RPBE run on cubic V4GaS8 finished: net moment = 0.38 μB per atom [experiment: saturation moment per atom = 0.062 μB]
r2SCAN run on Lu [P63/mmc] finished: net moment = 0.58 μB per atom
B3LYP run on 6H-B phase of NiBa3Sb2O9 (remark: in its own antiferromagnetic order) finished: net moment = 0.00 μB per atom
PBE+D3 run on BaIrO3 [Pm-3m] finished: net moment = 0.00 μB per atom [experiment: BaIrO3 (C2/m): net moment = 0.006 μB/atom (a weak ferromagnet's, saturated only at 20 T, at 5 K)]